First-principles data

Formula & Symmetry & Case & experimental value & Functional & Remark & Highest Γ-point phonon frequency [cm⁻¹] \\
\hline
tetragonal IrPtCuAl$_3$ & P4mm, tetragonal & - & - & MACE-MPA-0 (machine-learned potential) & without LO-TO splitting & 345 \\
cubic AuCd & Pm$\bar{3}$m, cubic & on the lattice of AuZn & - & r²SCAN & without LO-TO splitting & 186 \\
rock-salt barium monoselenide & Fm$\bar{3}$m, cubic & - & highest zone-centre phonon 100 cm⁻¹ (infrared reflection TO mode) & GGA-PBEsol & without LO-TO splitting & 108 \\
tetragonal NaGdO$_2$ & I4$_1$/amd, tetragonal & +3% biaxial strain in the (001) plane, other dimensions held & - & GGA-PBE & without LO-TO splitting & 393 \\
Zn4Se3Te & P3m1 & - & - & DFT-LDA & without LO-TO splitting & 246 \\
orthorhombic ordered Sn$_{0.5}$Ge$_{0.5}$OS & Cmmm, orthorhombic & - & - & MACE-MPA-0 (machine-learned potential) & without LO-TO splitting & 529 \\
GeSb2Se2Te2 & Imm2 & - & - & PET-OMat-S (machine-learned potential) & without LO-TO splitting & 196 \\
cubic Ti$_4$CN$_3$ & Pm$\bar{3}$m, cubic & at 2.5 GPa & - & GFN1-xTB (tight binding) & without LO-TO splitting & 543 \\
rock-salt lead(II) telluride & - & -1.5% biaxial strain in the (110) plane, other dimensions held & unstrained PbTe (rock salt, Fm-3m): highest zone-centre phonon 18 cm⁻¹ (5 K, optical spectroscopy) & GGA-PBE & without LO-TO splitting & 48 \\
cubic disodium telluride & Fm$\bar{3}$m, cubic & - & - & GGA-PBE & without LO-TO splitting & 151 \\
GaAlNP & P3m1 & -2.4% uniaxial strain along [11-20] & - & GGA-PBEsol & without LO-TO splitting & 663 \\
ZrTiO4 & Cmmm & - & ZrTiO4 (alloy, Pbcn): highest zone-centre phonon 799 cm⁻¹ (Raman spectroscopy) & GGA-PBEsol & without LO-TO splitting & 784 \\
orthorhombic PdCuSn$_8$ & C222, orthorhombic & - & - & MACE-MPA-0 (machine-learned potential) & without LO-TO splitting & 140 \\
monoclinic Mg$_2$Sn$_2$SiO$_8$ & C2/m, monoclinic & - & - & MACE-MPA-0 (machine-learned potential) & without LO-TO splitting & 796 \\
orthorhombic Ag$_6$ZnSn & Pmm2, orthorhombic & - & - & PET-MAD-S 1.6 (machine-learned potential) & without LO-TO splitting & 162 \\
hexagonal diamond elemental silicon & - & +2.4% uniaxial strain along [0001], other dimensions held & unstrained Si (4-layer polytype, P63/mmc): highest zone-centre phonon 516 cm⁻¹ (powder, Raman at room temperature) & r²SCAN & without LO-TO splitting & 506 \\
trigonal ordered Mg$_{0.5}$Zn$_{0.5}$Se & P3m1, trigonal & +0.8% biaxial strain in the (0001) plane & - & PET-OMAD-S+D3(BJ) (machine-learned potential) & without LO-TO splitting & 300 \\
monoclinic Sr$_3$Si$_2$P$_4$ & C2/c, monoclinic & - & - & GGA-PBEsol & without LO-TO splitting & 492 \\
trigonal Mg$_3$S$_2$Se & P3m1, trigonal & - & - & MACE-MPA-0+D3(BJ) (machine-learned potential) & without LO-TO splitting & 371 \\
cubic ordered Al$_{0.25}$In$_{0.75}$P & P$\bar{4}$3m, cubic & - & - & PET-OMat-S (machine-learned potential) & without LO-TO splitting & 380 \\
SnPtSe$_4$ & - & ultrathin sheet, +1.2% uniaxial strain in its plane, at right angles to a shortest lattice vector & - & GGA-PBE & without LO-TO splitting & 226 \\
orthorhombic SnPb$_2$S$_3$ & Immm, orthorhombic & +4.5% biaxial strain in the (001) plane & - & GGA-PBEsol & without LO-TO splitting & 209 \\
tetragonal WNbCo$_6$ & P4/mmm, tetragonal & - & - & PET-OMat-S (machine-learned potential) & without LO-TO splitting & 252 \\
rhombohedral cobalt(II) carbonate & R$\bar{3}$c, rhombohedral & +3% uniaxial strain along [0001], other dimensions held & - & GGA-PBE & without LO-TO splitting & 1326 \\
cubic LuScAl$_2$O$_6$ & Fm$\bar{3}$m, cubic & - & - & GGA-PBEsol & without LO-TO splitting & 921 \\
hexagonal YSeH & P$\bar{6}$m2, hexagonal & +2.4% uniaxial strain along [11-20], other dimensions held & - & PET-OMAD-S+D3(BJ) (machine-learned potential) & without LO-TO splitting & 1116 \\
hafnium trisulphide & - & ultrathin sheet & - & GGA-PBEsol & without LO-TO splitting & 505 \\
Sr2NbAuO6 & Fm-3m & - & - & MACE-MPA-0 (machine-learned potential) & without LO-TO splitting & 744 \\
4H-carborundum & - & +0.75% biaxial strain in the (0001) plane & unstrained SiC (3C (zinc blende), F-43m): highest zone-centre phonon 797.5 cm⁻¹ (292 K, FTIR reflectance) & GGA-PBE & without LO-TO splitting & 887 \\
TiPtSi & Pnma & +1.6% biaxial strain in the (001) plane, other dimensions held & - & GGA-PBE & without LO-TO splitting & 414 \\
orthorhombic MgScGaO$_4$ & Imma, orthorhombic & - & - & GGA-PBEsol & without LO-TO splitting & 652 \\
rhombohedral ordered ScIn$_{0.5}$Ga$_{0.5}$O$_3$ & R3, rhombohedral & - & - & r2SCAN+D3(BJ) & without LO-TO splitting & 657 \\